Simulation summary

Compound & Space group & Case & Method & Result & experiment \\
\hline
LiHf$_{2}$N$_{3}$ & C2/m & - & optB86b-vdW & density 9.92 g/cc; energy above the convex hull of competing phases -35 meV per atom & - \\
YbInBi & P4/nmm & - & r2SCAN & net magnetic moment μ 0.00 μ_B/atom & - \\
lithium sodium carbonate & P$\bar{6}$c2 & - & HSE06+D3 & mean atomic volume 10.7 Å³/atom & NaLiCO3 (P1): volume 10.78 Å³/atom (295 K, diffraction) \\
KF$_{5}$ & Fmm2 & - & vdW-DF3-opt2 & density 2.54 g/cc & - \\
LiSn$_{2}$ & P4/mmm & - & r2SCAN & energy width of the hyperbolic regime 0.00 eV; metric chroma (C*) 1; CIELAB lightness 96; a* 0.00; b* color value (+ yellow, − blue) 1; lowest principal plasma energy 8.40 eV & - \\
RbKCl2 & Fm-3m & - & the Bethe-Salpeter equation (on r²SCAN's bands) & lowest singlet exciton binding energy from the Bethe–Salpeter equation 0.867 eV; splitting between the lowest singlet and the lowest bright exciton 0.000 meV; energy of the first non-dark singlet exciton relative to the lowest singlet 0.000 meV; total oscillator strength f$_{tot}$ of the first bright exciton 11.34 per nm³; oscillator strength of the first bright exciton along its strongest polarization direction 11.3 per nm³; E(S$_{1}$) − E(T$_{1}$) 163.3 meV & - \\
Zr$_{2}$Nb$_{3}$ & I4/mmm & wavelength: 633, thickness: 10 & PBE & metric chroma (C*) 2; total solar absorptance of a smooth, flat surface 31 %; T$_{vis}$ (10 nm film) 27 %; energy width of the hyperbolic regime 0.00 eV & - \\
Hg$_{3}$BClF$_{3}$ & Cm & - & r²SCAN+rVV10 & width of the transparency window above the lowest plasmon 1.52 eV; energy width of the hyperbolic regime 3.60 eV; metric chroma (C*) 0.00; CIELAB lightness 70; a* 0.00; b* color value (+ yellow, − blue) 0.00 & - \\